{"formula": "Co1 Ge2 O6 Rb1", "sg": "#162", "xc": "HSE06 hybrid DFT", "calculated VBM–CBM gap [eV]": 4.76}
{"formula": "calcium carbonate", "sg": "#155", "xc": "DFT (PBE)", "magnetic moment per atom [μB/atom]": 0.00}
{"formula": "Mn1 Si1 Th1", "sg": "#62", "xc": "r2SCAN meta-GGA", "V/N [Å³ per atom]": 20.6}
{"formula": "Fe2O3", "sg": "C2", "xc": "r²SCAN+U", "V/N [Å³ per atom]": 10.4, "experiment": "Fe2O3 (R-3c): volume = 10.04 Å³/atom (diffraction)"}
{"formula": "Eu1 Li2 Sn1", "sg": "#225", "xc": "r2SCAN meta-GGA", "mass density [g/cm^3]": 5.43, "cohesive energy (E_coh) [eV per atom]": 2.71, "Fermi-level density of states [per eV per atom]": 0.178}
{"formula": "Mn1 O4 Tl2", "sg": "#12", "case": "double counting: following, kelvin: 600", "xc": "PBEsol+DMFT at 600 K", "magnetic-ion contribution to the states at the poorer edge of that gap [%]": 0.0}
{"formula": "Co1 Ga1 Ni2 Se4", "sg": "#8", "xc": "r2SCAN meta-GGA", "calculated Eg (direct) [eV]": 0.42}
{"formula": "BeGa2O4", "sg": "Fd-3m", "xc": "DFT (PBE)", "mass density [g/cm^3]": 5.42, "ΔE vs. competing phases [meV atom⁻¹]": 111, "cohesive energy (E_coh) [eV per atom]": 5.04}
{"formula": "lithium magnesium germanate", "sg": "#7", "xc": "Slack's formula on r²SCAN's elastic constants", "lattice thermal conductivity at 300 K from the Slack model [W m-1 K-1]": 5.2}
{"formula": "As3 Pt2 Rh10", "sg": "#65", "xc": "r2SCAN meta-GGA", "V/N [Å³ per atom]": 15.0}
{"formula": "Au1 Rb1 S3", "sg": "#15", "xc": "HSE06 hybrid DFT", "calculated VBM–CBM gap [eV]": 2.77}
{"formula": "Al1 Cd1 Lu1", "sg": "#74", "xc": "r2SCAN meta-GGA", "mass density [g/cm^3]": 8.32, "cohesive energy (E_coh) [eV per atom]": 3.33, "Fermi-level density of states [per eV per atom]": 0.57}